Simulation summary

crystal; symmetry; method; calculated band-gap energy [eV]; experiment
Ca3AlAs3; Pnma, no. 62; HSE; 1.35; -
zinc blende MgTe; -; r²SCAN; 3.10; band gap = 3.5 eV (quoted in the Experimental column of Table 1)